Q: What does hybrid DFT (HSE06) give for Cu2Si in Fm-3m, No. 225 (remark: without LO-TO splitting)?
A: The highest zone-center phonon is 315 cm-1.

Task: estimate the DFT-PBEsol result for GaAlP2 in Pmc21.
Answer: lowest optical phonon at the zone centre (negative if imaginary) 73.46 cm⁻¹, mean lattice thermal conductivity at 300 K 42.46 W/(m K) and mean lattice thermal conductivity at 300 K with a single isotope of each element 43.27 W/(m K)

Task: estimate the DFT (r2SCAN) result for CuGa3Sb2Se2 in P-4m2, No. 115 (keeping the CuGa3As2Se2 lattice).
Answer: lowest optical phonon at the zone centre (negative if imaginary) 30.49 cm⁻¹

Q: What does hybrid DFT (HSE06) give for BaCaCu4Si4 in Cmmm, No. 65 (keeping the BaCaAu4Si4 lattice)?
A: The calculated band gap is 0.00 eV.

Task: estimate the hybrid DFT (HSE06) result for Nb4MoWC2N4 in Cm, No. 8.
Answer: bulk modulus 358 GPa

Task: estimate the HSE12s result for MoB3 in R-3m (+1.6% biaxial strain in the (0001) plane).
Answer: lowest optical phonon at the zone centre (negative if imaginary) 259.6 cm⁻¹

Task: estimate the optB88-vdW result for SrZn2Ag3 in P6/mmm, No. 191.
Answer: density of states within about 0.2 eV of the Fermi level 0.294 states/eV per atom

Q: What does hybrid DFT (HSE06) give for CaMgS2 in Cmcm?
A: The calculated band gap is 4.00 eV.

Q: What does PBEsol+D3 give for SiBr3 in R-3, No. 148 (at p = 4 GPa)?
A: The volume is 26.0 Å³/atom.
Experimentally, SiBr3 (C2/m) at ambient pressure has a volume of 33.76 Å³/atom (173 K, diffraction).

Task: estimate the revTPSS result for SnGe3 in R3m, No. 160 (biaxially strained by +1.5% in the (0001) plane).
Answer: volume 25.0 Å³/atom

Task: estimate the PET-OMat-S (machine-learned potential) result for Cd3HgZn2Se6 in P3m1 (remark: without LO-TO splitting).
Answer: highest zone-center phonon 211 cm-1

Task: estimate the OFR2 result for Sr2AuGe in Amm2, No. 38 (remark: doubtful: it includes the strain energy of another functional's geometry).
Answer: formation energy -0.64 eV/atom